Simulation summary

Q: What does r2SCAN give for Y₄P₃Bi (space group Pm3̄m) (at 2 GPa)?
A: The lattice constant a is 5.811 Å, the ρ is 5.564 g/cm^3, the nearest-neighbor distance averaged over all atoms is 2.905 Å, the smallest first-neighbour distance of bismuth is 2.905 Å, the distance from bismuth to the furthest atom in its first coordination sphere is 2.905 Å and the relative volume change is -2.389 %.

Task: estimate the r2SCAN result for V₄W (space group R3̄m).
Answer: lattice constant a 4.279 Å, lattice parameter c 13.08 Å, ρ 9.311 g/cm^3 and nearest-neighbor distance averaged over all atoms 2.590 Å

Experimentally, unstrained Tl3AsSe3 (R3m) has a = 9.8, c = 7.08 Å and a density of 7.83 g/cm³.
Task: estimate the PBEsol result for Tl3AsSe3 (space group R3m) (+0.75% uniaxial strain along [1-100]).
Answer: lattice constant a 9.839 Å, lattice parameter c 7.021 Å, ρ 7.860 g/cm^3, nearest-neighbor distance averaged over all atoms 2.718 Å, smallest first-neighbour distance of selenium 2.415 Å and distance from selenium to the furthest atom in its first coordination sphere 2.416 Å

When PmPo (Fm-3m) is measured, a = 6.36 Å (diffraction).
Q: What does PBEsol give for PmPo (space group Fm3̄m)?
A: The lattice constant a is 6.376 Å, the ρ is 9.069 g/cm^3 and the nearest-neighbor distance averaged over all atoms is 3.188 Å.